r2SCAN meta-GGA gives Pb2SnS2Se (Pm) a lattice constant a of 6.057 Å, a lattice constant b of 5.997 Å and a lattice constant c of 9.451 Å. rev-vdW-DF2 predicts that Hg1 O3 V1 (P-1) has a lattice constant a of 3.587 Å, a lattice constant b of 4.824 Å, a lattice constant c of 8.688 Å, a density of 6.774 g/cm³ and a mean distance to the nearest neighbour of 1.804 Å. As measured, it has a = 3.592, b = 4.752, c = 8.588 Å (single crystal, single-crystal X-ray diffraction, on the paper's own axes). HSE06+D3 gives Mo1 S1 Se1 (Pmmn) a lattice constant a of 3.198 Å, a lattice constant b of 12.85 Å, a lattice constant c of 5.532 Å, a density of 6.049 g/cm³, a mean distance to the nearest neighbour of 2.420 Å and a mean spacing of the layers of 6.424 Å. DFT (PBEsol) gives a substitutional Bi impurity at the Nb site (Bi_Nb) (next to 2 C and 4 N) in C1 N3 Nb2 Ta2 (Cm) (25% Bi) a lattice constant a of 12.27 Å, a lattice constant b of 3.051 Å, a lattice constant c of 5.288 Å, a mean distance from the doped site to its 6 nearest neighbours of 2.412 Å and a change in volume per atom of 6.019 %. r2SCAN meta-GGA predicts that a substitutional Mn impurity at the Ta site (Mn_Ta) in Co1 Ta3 (Pm-3n) (1 in 24) (remark: doubtful) has a lattice constant a of 5.040 Å, a mean distance from the doped site to its 14 nearest neighbours of 2.908 Å and a change in volume per atom of -0.558 %. r2SCAN meta-GGA gives Al2 Se2 Te1 (I41md) a lattice constant a of 7.319 Å, a lattice constant c of 10.79 Å, a density of 3.902 g/cm³, a mean distance to the nearest neighbour of 2.446 Å and a mean distance from Se to its 3 nearest neighbours of 2.436 Å. r2SCAN meta-GGA predicts that a substitutional Mo impurity at the W site (Mo_W) in Al1 Co2 W1 (P4/mmm) (1 in 8) has a lattice constant a of 2.704 Å, a lattice constant c of 6.563 Å, a mean distance from the doped site to its 12 nearest neighbours of 2.642 Å and a change in volume per atom of -0.065 %. r2SCAN meta-GGA gives a substitutional S impurity at the Te site (S_Te) in rock-salt GaTe (Fm-3m) (1 in 27) a lattice constant a of 5.860 Å, a mean distance from the doped site to its 6 nearest neighbours of 2.854 Å and a change in volume per atom of -0.416 %. r2SCAN meta-GGA predicts that Co1 Hf1 O8 Sr4 (Cmmm) has a lattice constant a of 5.522 Å, a lattice constant b of 12.63 Å and a lattice constant c of 5.500 Å. r2SCAN meta-GGA gives a substitutional Ge impurity at the C site (Ge_C) (3-fold site) in C2 Cs1 N5 (C2/c) (6.25% Ge) a lattice constant a of 8.418 Å, a lattice constant b of 11.32 Å, a lattice constant c of 6.911 Å, a mean distance from the doped site to its 3 nearest neighbours of 1.818 Å and a change in volume per atom of 2.065 %. r2SCAN meta-GGA gives Au1 In4 Rh1 (P4/mmm) a lattice constant a of 4.520 Å, a lattice constant c of 6.540 Å, a density of 9.435 g/cm³, a mean distance to the nearest neighbour of 2.755 Å and a shortest distance between two atoms of 2.737 Å. HSE06 hybrid DFT predicts that a substitutional Ti impurity at the Sb site (Ti_Sb) in Ag5 S4 Sb1 (Cmc21) (1 in 4) has a lattice constant a of 7.707 Å, a lattice constant b of 12.64 Å, a lattice constant c of 9.070 Å, a mean distance from the doped site to its 3 nearest neighbours of 2.273 Å and a change in volume per atom of 0.769 %. r2SCAN meta-GGA predicts that antiperovskite Mn4N has a lattice constant a of 3.986 Å. Measurements on it find a = 3.865 Å (ε, cubic perovskite type). r2SCAN meta-GGA predicts that a substitutional In impurity at the Ag site (In_Ag) (next to 1 Ag and 11 Pt) in Ag3 Pt13 (Amm2) (1 in 6) has a lattice constant a of 7.950 Å, a lattice constant b of 7.962 Å, a lattice constant c of 7.899 Å, a mean distance from the doped site to its 12 nearest neighbours of 2.818 Å and a change in volume per atom of 0.403 %. r2SCAN meta-GGA gives a substitutional Pb impurity at the Ga site (Pb_Ga) in Ga1 Hf2 Mn3 (P63/mmc) (1 in 6) a lattice constant a of 4.967 Å, a lattice constant c of 8.212 Å, a mean distance from the doped site to its 6 nearest neighbours of 2.666 Å and a change in volume per atom of 2.089 %. r2SCAN meta-GGA predicts that a substitutional Ir impurity at the Sc site (Ir_Sc) (site 1 of 2) in O6 Sc1 Y3 (R-3) (1 in 4) has a lattice constant a of 9.489 Å, a lattice constant c of 10.77 Å, a mean distance from the doped site to its 6 nearest neighbours of 2.084 Å and a change in volume per atom of -0.722 %.